Crystal & Symmetry & Case & Theory & Remark & Result & experiment \\
\hline
Hf4NbN5 & I4/mmm & - & WC & - & theoretical band gap 0.00 eV & - \\
CuCo2Ni & Pmm2 & [100]–[001] shear strain: +1.12% & MACE-MPA-0 (machine-learned potential) & - & strain-induced change in total energy 0.335 meV per atom; shear stress 0.862 GPa & - \\
CuZr & Cm & - & EAM (force field) & doubtful: it relaxed to a cell whose proportions differ from the given one's by over 8% & volume per atom 18.2 Å³ per atom & - \\
Ta2RuNiSi2 & R-3m & - & DFT (PBEsol) & doubtful & near-Fermi-level density of states (DOS, window half-width ≈ 0.2 eV) 0.226 states/eV per atom & - \\
BN & Fmm2 & - & DFT-LDA & - & volume per atom 8.5 Å³ per atom & BN (F-43m): volume 5.91 Å³/atom (diffraction) \\
Hf3NbO8 & P-4m2 & -1% biaxial strain parallel to (001) & PET-OMat-S (machine-learned potential) & - & volume per atom 11.0 Å³ per atom & - \\
Gd2Pt3Ge2 & Pbam & - & PBE+U & - & net magnetic moment μ 2.01 Bohr magnetons per atom & - \\
In3GaSe4 & P3m1 & +3.6% shear strain between [1-100] and [0001] & PBE+D3(BJ) & - & theoretical band gap 0.30 eV & - \\
VMo3S8 & Imm2 & - & PET-MAD-S 1.6 (machine-learned potential) & doubtful: it includes the strain energy of another functional's geometry & formation energy from the elements -1.00 eV/atom & - \\
K2GeF6 & P-3m1 & - & PW91 & - & theoretical direct gap E_g,dir 6.196 eV & - \\
PbSrZrSnO6 & P4/mmm & - & MACE-MPA-0 (machine-learned potential) & - & volume per atom 14.4 Å³ per atom & - \\
orthorhombic zinc germanium dinitride & Pna21 & +2% biaxial strain parallel to (001) & PBE+D3 & - & theoretical direct gap E_g,dir 1.575 eV & unstrained ZnGeN2 (Pna21): band gap 3.4 eV (photoluminescence) \\
Fe3GaC & Pm-3m & - & PBE+D2 & - & near-Fermi-level density of states (DOS, window half-width ≈ 0.2 eV) 0.832 states/eV per atom; spin polarisation of the electronic states near the Fermi level -58.16 %; maximum spin magnetic moment on a single atom 1.061 Bohr magnetons & - \\
ordered Ga0.5Al0.5As0.5Sb0.5 & R3m & - & PBE+D3(BJ) & - & G_Hill 32.81 GPa; Young's modulus E in the Hill approximation 82.65 GPa; C11 104.8 GPa; C12 34.76 GPa; C13 28.88 GPa; C33 121.0 GPa & - \\
Zr3Si3N8 & P-6 & +0.8% biaxial strain parallel to (0001) & DFT (PBE) & - & unit cell dimension a 8.466 Å; cell parameter along the c axis 3.159 Å; theoretical density 3.980 g/cm3; average nearest-neighbor distance 1.850 Å; minimum first-shell coordination distance d_min of Zr 2.014 Å; longest Zr–X distance (X = first-shell neighbor) 2.130 Å & - \\
NbVAsP & Imm2 & - & PET-OMat-S (machine-learned potential) & - & formation energy from the elements -0.68 eV/atom & - \\